Calculated properties

formula, space group, system, method, remark, result, experimental value
monoclinic LiSO3F, C2/m, "ε_biax = +1.5% in the (001) plane, all other strains zero", HSE06+D3(BJ), -, calculated band gap 8.11 eV, -
orthorhombic FrTlInCl3, Cmmm, -, DD-PBE0, -, calculated band gap 4.13 eV, -
monoclinic AgCdGaSe3, Cm, -, HSE12, -, calculated smallest direct gap 1.163 eV, -
TiIrRhAl6, P4mm, -, PBEsol, -, formation energy -0.45 eV per atom, -
B19 TiPt, Pmma, +2.25% shear strain between [100] and [010], HSE06, -, lowest optical phonon at the zone centre (negative if imaginary) 74.82 cm⁻¹, -
CTiV, P-3m1, 4 + 4 superlattice, PBEsol, -, density of states within about 0.4 eV of the Fermi level 0.804 states/eV per atom, -
trigonal CsHgInCl6, P312, -, r²SCAN+D4, without LO-TO splitting, highest zone-center phonon 268 cm⁻¹, -
ZrNiCuSi2, I-4m2, -1.2% uniaxial strain along [100], HSE06, -, volume 13.8 Å³ per atom, -
tetragonal LaTiPd2Zn, I-4m2, -, r2SCAN, -, volume 19.8 Å³ per atom, -
rhombohedral TaNbTi2C3, R3m, -, r2SCAN, -, density 8.053 g/cm³; mean distance to the nearest neighbour 2.137 Å; lattice constant a 3.110 Å; lattice constant c 29.96 Å; mean distance from the Ti site to its first shell of neighbours 2.157 Å, -
monoclinic Ru5Ge, P2/m, uniaxial [010] strain of -1%, PBEsol, doubtful: it relaxed to a cell whose proportions differ from the given one's by over 8%, lowest optical phonon at the zone centre (negative if imaginary) 63.80 cm⁻¹, -
rock-salt PbTe, Fm-3m, -, LDA, doubtful, static dielectric constant 154.5, "static permittivity = 412 (rock salt, 300 K)"
CdZn3Se2Te2, R3m, +0.75% uniaxial strain along [11-20], r2SCAN, -, volume 27.2 Å³ per atom, -
tetragonal Ba4H4At3I, I4mm, -, PET-MAD-S 1.6 (machine-learned potential), -, bulk modulus 19 GPa, -
monoclinic TiRhCu, C2/c, ε_biax = +1.5% in the (010) plane, PBEsol, -, calculated band gap 0.00 eV, -
rhombohedral GeP, R3m, -, r²SCAN+D3(BJ), -, volume 21.7 Å³ per atom, "GeP (C2/m): volume = 20.75 Å³/atom (90 K, diffraction)"
orthorhombic Ti3MoSi2, Fmm2, uniaxial [010] strain of -1%, r2SCAN, -, lattice constant a 4.963 Å; lattice constant b 8.348 Å; lattice constant c 8.666 Å; density 5.471 g/cm³; mean distance to the nearest neighbour 2.551 Å; shortest distance from Ti to its first shell of neighbours 2.573 Å, -
tetragonal MoPd3, I4/mmm, -, r2SCAN, -, bulk modulus 231 GPa, -
hexagonal ZrCuIn, P6_3mc, cell parameters taken from ZrAuIn, HSE06, -, calculated band gap 0.00 eV, -
monoclinic MgCdSe2, Cm, -, PBEsol, -, formation energy -0.89 eV per atom, -
Ir10CoNi, I4/mmm, -, PBEsol+SOC, -, "density of states within about 0.4 eV of the Fermi level 1.115 states/eV per atom; largest spin moment on one atom 1.386 μB; largest orbital moment on one atom, in size 0.091 μB", -
PbSnTe2, R3m, -, revPBE0, -, lowest optical phonon at the zone centre (negative if imaginary) 35.94 cm⁻¹, -
AlSb, -, P = 1 GPa, r2SCAN, -, mean lattice thermal conductivity at 300 K 59.56 W/(m K); mean lattice thermal conductivity at 300 K with a single isotope of each element 61.96 W/(m K), "AlSb (F-43m) at ambient pressure: thermal conductivity = 0.6 W/(cm K) (298 K, lattice part)"
rock-salt TiC, Fm-3m, +0.75% uniaxial strain along [001], PBEsol, -, "density of states within about 0.2 eV of the Fermi level 0.149 states/eV per atom; Drude plasma energy (mean over directions) 3.570 eV; Drude plasma energy (in the basal plane) 3.565 eV; Drude plasma energy (along c) 3.580 eV; resistivity times mean free path, ρλ (mean over directions) 23.91 10⁻¹⁶ Ω m²; resistivity times mean free path, ρλ (in the basal plane) 24.05 10⁻¹⁶ Ω m²", -